DFT results

[SevenNet-l3i5 (machine-learned potential)] CoZrGe2Si2 (R3m, #160): mean atomic volume = 16.8 A^3/atom
[r2SCAN+D3(BJ)] NbLuO4 (P4/nbm, #125): mean atomic volume = 11.6 A^3/atom
[r2SCAN+rVV10] GeSe (I4/m): mean atomic volume = 27.9 A^3/atom; vs experimental value: GeSe (Pnma): volume = 22.57 Å³/atom (diffraction)
[DFT-PBEsol] Ni2RhTa (P4/mmm, #123): mean atomic volume = 12.7 A^3/atom
[HSEsol] TiCu2Ru (F-43m, #216): mean atomic volume = 12.9 A^3/atom
[vdW-DF] MgSrBa2O (P4/mmm, #123): mean atomic volume = 34.2 A^3/atom
[optPBE-vdW] CuPtZr4 (Cmmm, #65): mean atomic volume = 20.0 A^3/atom
[DFT-HSE06] Zn3Ag2Sc (P6/mmm, #191): mean atomic volume = 17.4 A^3/atom
[DFT-r2SCAN] ZnAu5Ca (I-4m2, #119): mean atomic volume = 18.9 A^3/atom
[DFT-PBEsol] GaNiP (F-43m, #216): mean atomic volume = 13.8 A^3/atom
[vdW-DF] Mg2Zn2SeTe3 (P-4m2): mean atomic volume = 32.2 A^3/atom
[DFT-HSE06] Ir2TaTi (Pm, #6): mean atomic volume = 15.7 A^3/atom
[DFT-HSE06] Ba2Zn4AlGaCd2 (Amm2): mean atomic volume = 24.4 A^3/atom
[HISS] GaIn5Rh4Ru2 (I4mm, #107): mean atomic volume = 15.6 A^3/atom
[r2SCAN-L] Ta2SiP (P4mm, #99): mean atomic volume = 15.8 A^3/atom
[DFT-HSE06] PbCdNa2S2Se2 (Fmm2, #42): mean atomic volume = 29.7 A^3/atom